Calculated properties

rhombohedral Cu₃SiTe₃ (R3̄) / r2SCAN / volume: 24.1 Å³ per atom
orthorhombic CaNiRh (Imma) / r2SCAN / volume: 16.2 Å³ per atom
K3PrO3 (C2/m) / r2SCAN / volume: 22.8 Å³ per atom
tetragonal Li₂MgCdP₂ (P4̄m2) / r2SCAN / volume: 18.4 Å³ per atom
tetragonal CuZn₂InSe₄ (I4̄2m) / r²SCAN+rVV10 / volume: 23.3 Å³ per atom
hexagonal strontium monoxide (SrO) (P6₃/mmc) / PBE0 / volume: 17.0 Å³ per atom [measured: SrO (Fm-3m): volume 17.18 Å³/atom (diffraction)]
rhombohedral Ti₂Pt₆Al₇ (R3̄) / r2SCAN / volume: 16.4 Å³ per atom
KNbCl6 (P312) / r²SCAN+rVV10 / volume: 33.0 Å³ per atom